Compound  Space group  System  Functional  Remark  Result  lab value
AgAs$_{2}$Ga$_{3}$Te$_{2}$  #115  -  PET-MAD-S 1.6 (machine-learned potential)  without LO-TO splitting  highest zone-center phonon frequency 255 cm⁻¹  -
CsLiSe  #63  -  r2SCAN  -  mean electron effective mass 0.35 electron masses  -
Ge$_{2}$Mo$_{5}$Ti  #115  at p = 4 GPa  r²SCAN-L  -  density of states within about 0.2 eV of the Fermi level 0.467 states/eV per atom  -
Bi2Te3-type In2Te3  R-3m  at 1 GPa  rVV10  -  density of states within about 0.2 eV of the Fermi level 0.304 states/eV per atom  -
lanthanum fluoride  #194  -  r2SCAN  -  theoretical band gap 6.9 eV  LaF3 (P-3c1): optical gap 10.1 eV (295 K, synchrotron VUV absorption edge)
NdPd2Sn2  I4/mmm  -1% uniaxial strain along [100]  r2SCAN  doubtful: the cells may be in different spin or electronic states, so their differences needn't come from the stated change  volume 23 Å³ per atom  -
NiAuCuIn  P4222  -  HSE06  -  density of states within about 0.4 eV of the Fermi level 0.282 states/eV per atom  -
Hg$_{2}$Mg$_{2}$SSe$_{3}$  #156  -  SCAN0  -  theoretical band gap 1.9 eV  -
Cu$_{2}$Se$_{4}$ZnZr  #40  -  PBEsol  -  formation energy -0.6 eV per atom  -
TaAs2BiO10  Fmm2  at 8 GPa  MACE-MPA-0 (machine-learned potential)  -  volume 12 Å³ per atom  -
C10H8Cl2AgI2N2  P-1  -  r²SCAN+D3(BJ)  -  volume 14 Å³ per atom  -
Al$_{2}$FeInRh$_{4}$  #123  -  r2SCAN  not the ground state  volume 14 Å³ per atom  -